1. MnScAs [P-62m, no. 189]: r2SCAN largest local moment 3.48 μB, magnetization 0.68 T, absolute value of the spin polarization at EF 82 %, magnetic energy difference ΔE = E_other − EFM (lowest-energy other order) 54 meV per magnetic atom
2. hexagonal Laves phase Ru2Gd: r2SCAN largest local moment 7.18 μB, magnetization 1.36 T, absolute value of the spin polarization at EF 7 % [measured: saturation moment per atom = 2.12 μB (C14)]
3. Pd2NpAs2 [I4/mmm, no. 139]: r2SCAN largest local moment 3.88 μB, magnetization 0.00 T, absolute value of the spin polarization at EF 0.0 %, magnetic energy difference ΔE = E_other − EFM (lowest-energy other order) -16 meV per magnetic atom
4. MnNi2NaO6 [R3, no. 146]: r2SCAN+U largest local moment 2.62 μB, magnetization 0.48 T, absolute value of the spin polarization at EF 100 %, magnetic energy difference ΔE = E_other − EFM (lowest-energy other order) 32 meV per magnetic atom
5. GdYAc2O6 [P21/c]: r2SCAN (remark: the magnetic order is undecided) largest local moment 6.85 μB, magnetization 0.50 T, magnetic energy difference ΔE = E_other − EFM (lowest-energy other order) 0.0 meV per magnetic atom
6. Ga5CoU [P4/mmm, no. 123]: r2SCAN largest local moment 2.16 μB, magnetization 0.00 T, absolute value of the spin polarization at EF 0.0 %, magnetic energy difference ΔE = E_other − EFM (lowest-energy other order) -81 meV per magnetic atom
7. delafossite AgYbO2: r2SCAN (remark: the magnetic order is undecided) largest local moment 0.90 μB, magnetization 0.00 T, magnetic energy difference ΔE = E_other − EFM (lowest-energy other order) 0.0 meV per magnetic atom
8. Ir2RhNi [P4mm, no. 99]: r2SCAN largest local moment 0.53 μB, magnetization 0.14 T, absolute value of the spin polarization at EF 26 %, magnetic energy difference ΔE = E_other − EFM (lowest-energy other order) 7.7 meV per magnetic atom
9. Au4Sc4Ba [P4/nmm, no. 129]: r2SCAN largest local moment 0.07 μB, magnetization 0.03 T, absolute value of the spin polarization at EF 6 %, magnetic energy difference ΔE = E_other − EFM (lowest-energy other order) 2 meV per magnetic atom
10. LaUS2 [R-3m]: r2SCAN largest local moment 2.51 μB, magnetization 0.37 T, absolute value of the spin polarization at EF 13 %, magnetic energy difference ΔE = E_other − EFM (lowest-energy other order) 10 meV per magnetic atom
11. FeCo2Ni3P3 [Amm2]: r2SCAN largest local moment 1.53 μB, magnetization 0.16 T, absolute value of the spin polarization at EF 57 %, magnetic energy difference ΔE = E_other − EFM (lowest-energy other order) 20 meV per magnetic atom
12. HgCuBa2O5 [P4/mmm, no. 123]: r2SCAN largest local moment 0.82 μB, magnetization 0.00 T, absolute value of the spin polarization at EF 0.0 %, magnetic energy difference ΔE = E_other − EFM (lowest-energy other order) -32.7 meV per magnetic atom
13. V6TlS8 [P-3, no. 147]: r2SCAN largest local moment 1.83 μB, magnetization 0.00 T
14. C15b Ni5Zr: PBE largest local moment 0.28 μB, magnetization 0.09 T, absolute value of the spin polarization at EF 28 %, magnetic energy difference ΔE = E_other − EFM (lowest-energy other order) 5 meV per magnetic atom
15. Ce3Ni4Si4 [Immm]: r2SCAN (remark: the magnetic order is undecided) largest local moment 0.65 μB, magnetization 0.00 T, absolute value of the spin polarization at EF 0.0 %, magnetic energy difference ΔE = E_other − EFM (lowest-energy other order) -6 meV per magnetic atom
16. C15 V2Zr [Fd-3m, no. 227]: r2SCAN (remark: the magnetic order is undecided) largest local moment 1.18 μB, magnetization 0.00 T, absolute value of the spin polarization at EF 0.0 %, magnetic energy difference ΔE = E_other − EFM (lowest-energy other order) -35 meV per magnetic atom
17. Rh7Sr3Li2 [R-3m, no. 166]: r2SCAN (remark: the magnetic order is undecided) largest local moment 0.29 μB, magnetization 0.09 T, absolute value of the spin polarization at EF 7 %, magnetic energy difference ΔE = E_other − EFM (lowest-energy other order) 0.0 meV per magnetic atom
18. Co2CeAs2 [I4/mmm, no. 139]: r2SCAN (remark: the magnetic order is undecided) largest local moment 1.19 μB, magnetization 0.20 T, absolute value of the spin polarization at EF 33 % [measured: saturation moment per atom = 0.2 μB (single crystal, 2 K, magnetization against field)]
19. GdHI [P-6m2]: r2SCAN largest local moment 7.04 μB, magnetization 1.39 T, absolute value of the spin polarization at EF 27 %
20. ordered Ba0.5Sr0.5FeO3 [P4/mmm, no. 123]: r2SCAN+U largest local moment 3.52 μB, magnetization 0.78 T, absolute value of the spin polarization at EF 77 %, magnetic energy difference ΔE = E_other − EFM (lowest-energy other order) 19.6 meV per magnetic atom
21. Co2HfSc [Fm-3m, no. 225]: r2SCAN largest local moment 1.23 μB, magnetization 0.21 T, absolute value of the spin polarization at EF 62 %, magnetic energy difference ΔE = E_other − EFM (lowest-energy other order) 73 meV per magnetic atom
22. BaP [Fm-3m, no. 225]: r2SCAN+rVV10 largest local moment 0.73 μB, magnetization 0.16 T, absolute value of the spin polarization at EF 95 %, magnetic energy difference ΔE = E_other − EFM (lowest-energy other order) 4 meV per magnetic atom
23. MoMgO3 [P-1, no. 2]: r2SCAN largest local moment 0.23 μB, magnetization 0.00 T, magnetic energy difference ΔE = E_other − EFM (lowest-energy other order) -106 meV per magnetic atom
24. TiSiSe [I4/mmm, no. 139]: r2SCAN+rVV10 (remark: the magnetic order is undecided) largest local moment 0.15 μB, magnetization 0.04 T, absolute value of the spin polarization at EF 55 %, magnetic energy difference ΔE = E_other − EFM (lowest-energy other order) 1 meV per magnetic atom
25. Ti5Sb3 [I4/mcm, no. 140]: r2SCAN (remark: the magnetic order is undecided) largest local moment 0.17 μB, magnetization 0.08 T, absolute value of the spin polarization at EF 1 %, magnetic energy difference ΔE = E_other − EFM (lowest-energy other order) 1.3 meV per magnetic atom
26. Rh3Te [I4/mmm]: PBEsol (remark: the magnetic order is undecided) largest local moment 0.13 μB, magnetization 0.03 T, absolute value of the spin polarization at EF 15 %, magnetic energy difference ΔE = E_other − EFM (lowest-energy other order) 1 meV per magnetic atom
27. Ni3Ce [R-3m, no. 166]: r2SCAN (remark: the magnetic order is undecided) largest local moment 0.27 μB, magnetization 0.03 T, absolute value of the spin polarization at EF 26 %, magnetic energy difference ΔE = E_other − EFM (lowest-energy other order) 1 meV per magnetic atom
28. Ni2Np3B2N3 [I4/mmm]: r2SCAN largest local moment 3.04 μB, magnetization 1.04 T, absolute value of the spin polarization at EF 25 %, magnetic energy difference ΔE = E_other − EFM (lowest-energy other order) 14 meV per magnetic atom
29. CuLaBaO4 [I4mm, no. 107]: PBEsol largest local moment 0.36 μB, magnetization 0.00 T, absolute value of the spin polarization at EF 0.0 %, magnetic energy difference ΔE = E_other − EFM (lowest-energy other order) -20 meV per magnetic atom
30. TlMn3C [Pm-3m, no. 221]: r2SCAN largest local moment 3.32 μB, magnetization 0.00 T, absolute value of the spin polarization at EF 0.0 %, magnetic energy difference ΔE = E_other − EFM (lowest-energy other order) -11 meV per magnetic atom
31. Ni4MgTb [F-43m, no. 216]: r2SCAN (remark: 4f moments left out) largest local moment 0.20 μB, magnetization 0.09 T, absolute value of the spin polarization at EF 40 %, magnetic energy difference ΔE = E_other − EFM (lowest-energy other order) 5 meV per magnetic atom
32. NbSnS2 [P3m1, no. 156]: r2SCAN largest local moment 0.06 μB, magnetization 0.00 T, absolute value of the spin polarization at EF 8 %, magnetic energy difference ΔE = E_other − EFM (lowest-energy other order) 1 meV per magnetic atom